| Crystal | Space group | System | Functional | Calculated E$_{gap}$ [eV] | measured |
|---|---|---|---|---|---|
| CuBrI | Cmc21 | at 4 GPa | PBEsol+D3(BJ) | 0.00 | - |
| TaTi2C | Cmmm | - | DFT-PBEsol | 0.00 | - |
| 9R Li | R$\bar{3}$m | - | HSE03 | 0.00 | band gap 0 eV (a metal, no gap) |
| ScCo | Cmcm | - | MVS | 0.00 | ScCo (CsCl type, Pm-3m): band gap 0 eV (a metal, no gap) |